HSE predicts that SnHgZn2S4 in I-42m (-1% biaxial strain in the (001) plane) has a calculated lowest direct bandgap of 2.206 eV, a hole effective mass m$_h$* harmonically averaged over directions of 1.405 m₀, a ΔE vs. the undeformed cell of 0.865 meV atom⁻¹ and a mean in-plane stress σ$_∥$ (positive = tensile) of -0.520 GPa.

HSE predicts that wurtzite-stannite Cu2CdGeS4 in Pmn21 (+0.5% biaxial strain in the (010) plane) has a calculated lowest direct bandgap of 1.759 eV, a ΔE vs. the undeformed cell of 0.265 meV atom⁻¹ and a mean in-plane stress σ$_∥$ (positive = tensile) of 0.640 GPa. Experimentally, unstrained Cu2CdGeS4 (orthorhombic wurtzite-like, Pmn21) has a band gap of 2.05 eV (quoted from earlier experiment).

TASK predicts that B20 RuGe in P2$_1$3, no. 198 (uniaxial strain ε = +1.5% along [001]) (remark: doubtful: the gap is so narrow that the bands may be crossed or inverted) has a calculated lowest direct bandgap of 0.304 eV. Experimentally, unstrained RuGe (B20 cubic, P213) has a band gap of 0.15 eV (ceramic, electrical resistivity).

HSE06+D3(BJ) gives Bi$_6$S$_2$Te$_7$ in C2/m, no. 12 ((100) plane strained biaxially by -4.5%) a calculated lowest direct bandgap of 1.058 eV.

TASK gives Ba$_4$HgPb$_2$ in R$\bar{3}$m, no. 166 a calculated lowest direct bandgap of 1.000 eV.

B1WC gives Lu$_2$In$_2$SeS$_5$ in Cm, no. 8 a calculated lowest direct bandgap of 1.588 eV.

LDA predicts that Ba2ScBiO6 in R-3 (on the lattice of Pb2ScBiO6) has a calculated lowest direct bandgap of 2.385 eV.

GW (G0W0 from r2SCAN) gives Mg3HgZn2S6 in Cm a calculated lowest direct bandgap of 3.260 eV.

TASK predicts that WO$_3$ in P$\bar{4}$2$_1$m, no. 113 ((110) plane strained biaxially by +1.5%) has a calculated lowest direct bandgap of 1.942 eV. In the lab, unstrained WO3 (P21/c) shows a smallest direct gap of 3.5 eV (direct optical gap, photoelectrochemical).

mBJ predicts that C$_7$H$_4$F$_2$Se in P2$_1$/m, no. 11 (external pressure of 1 GPa) has a calculated lowest direct bandgap of 1.678 eV.

HSE predicts that ScInS2 in R3m (at 3 GPa) has a calculated lowest direct bandgap of 2.005 eV.

r²SCAN predicts that In$_2$Ga$_3$AlAs$_6$ in C222, no. 21 ((001) plane strained biaxially by +3%, remaining dimensions unchanged) has a calculated lowest direct bandgap of 0.287 eV.